## BaSnF4 (P4/nmm), +1% uniaxial strain along [110]
PBE+D3(BJ) results
remark: without LO-TO splitting
ω_max(Γ): 440 cm-1
experimental value: BaSnF4 (P4/nmm): highest zone-centre phonon 467 cm⁻¹ (powder, Raman at ambient pressure)

## mercury cadmium telluride HgCd2Te3 (P3m1, No. 156)
PBEsol results
remark: without LO-TO splitting
ω_max(Γ): 151 cm-1

## B2Te5 (I4/m)
r2SCAN results
remark: without LO-TO splitting
ω_max(Γ): 644 cm-1

## cesium thallium lanthanum chloride Cs2TlLaCl6 (Fm-3m, No. 225)
PET-MAD-S 1.6 (machine-learned potential) results
remark: without LO-TO splitting
ω_max(Γ): 272 cm-1

## 2H-gallium(II) sulfide, +3% biaxial strain in the (0001) plane
PBE+D3(BJ) results
remark: without LO-TO splitting
ω_max(Γ): 338 cm-1
experimental value: unstrained GaS (β, P63/mmc): highest zone-centre phonon 360.6 cm⁻¹ (single crystal, 298 K, A1g, highest Raman-active mode, Raman scattering)

## SnSi7 (P-43m), +0.5% biaxial strain in the (001) plane
MACE-MPA-0 (machine-learned potential) results
remark: without LO-TO splitting
ω_max(Γ): 417 cm-1

## ordered Hg0.25Zn0.75S (P-4m2, No. 115), +2.4% biaxial strain in the (001) plane, other dimensions held
Stillinger-Weber (force field) results
remark: without LO-TO splitting
ω_max(Γ): 436 cm-1

## ScAlO3 (Cm)
r2SCAN results
remark: without LO-TO splitting
ω_max(Γ): 813 cm-1

## thallium copper indium chloride Tl2CuInCl6 (P-3m1, No. 164)
MACE-MPA-0 (machine-learned potential) results
remark: without LO-TO splitting
ω_max(Γ): 255 cm-1

## wurtzite CdSe (P63mc)
PBEsol results
remark: without LO-TO splitting
ω_max(Γ): 186 cm-1

## CoAl3 intermetallic (P4/mmm, No. 123)
PET-OMat-S (machine-learned potential) results
remark: without LO-TO splitting
ω_max(Γ): 296 cm-1

## Be2YN2Cl (P-6m2, No. 187)
PBE results
remark: without LO-TO splitting
ω_max(Γ): 801 cm-1

## Ti3Ir3GeSi2 (P-6)
SevenNet-0 (machine-learned potential) results
remark: without LO-TO splitting
ω_max(Γ): 402 cm-1

## cesium thallium tin chloride CsTlSn2Cl6 (P4/mmm, No. 123)
PET-OMat-S (machine-learned potential) results
remark: without LO-TO splitting
ω_max(Γ): 223 cm-1

## 2H-silicon, -1% biaxial strain in the (10-10) plane
LAK results
remark: without LO-TO splitting
ω_max(Γ): 529 cm-1
experimental value: unstrained Si (4-layer polytype, P63/mmc): highest zone-centre phonon 516 cm⁻¹ (powder, Raman at room temperature)

## indium aluminum gallium antimonide In2AlGaSb4 (P3m1, No. 156)
PET-OMAD-S (machine-learned potential) results
remark: without LO-TO splitting
ω_max(Γ): 301 cm-1

## V2GeO (Cmmm, No. 65)
PBEsol results
remark: without LO-TO splitting
ω_max(Γ): 602 cm-1

## Nb2Cu3Ag intermetallic (R-3m, No. 166)
PET-OMat-S (machine-learned potential) results
remark: without LO-TO splitting
ω_max(Γ): 323 cm-1

## Au2GaAl3 (Pmmm)
PET-OMat-S (machine-learned potential) results
remark: without LO-TO splitting
ω_max(Γ): 282 cm-1

## Ni2AgSn intermetallic (F-43m, No. 216)
RPBE results
remark: without LO-TO splitting
ω_max(Γ): 195 cm-1

## NbP (I41md), -4.5% biaxial strain in the (100) plane
PBE results
remark: without LO-TO splitting
ω_max(Γ): 410 cm-1
experimental value: unstrained NbP (non-centrosymmetric body-centred tetragonal (NbAs type), I41md): highest zone-centre phonon 389.2 cm⁻¹ (single crystal, 300 K, polarized micro-Raman)

## Fe3Co10Pd (P3m1)
SevenNet-l3i5 (machine-learned potential) results
remark: without LO-TO splitting
ω_max(Γ): 416 cm-1

## SnSi3 (P3m1), +1.6% uniaxial strain along [11-20]
GFN1-xTB (tight binding) results
remark: without LO-TO splitting
ω_max(Γ): 446 cm-1

## B1 silver chloride, -1.5% uniaxial strain along [001]
r²SCAN+D4 results
remark: without LO-TO splitting
ω_max(Γ): 142 cm-1
experimental value: unstrained AgCl (Fm-3m): highest zone-centre phonon 119 cm⁻¹ (25 K, far-infrared reflection)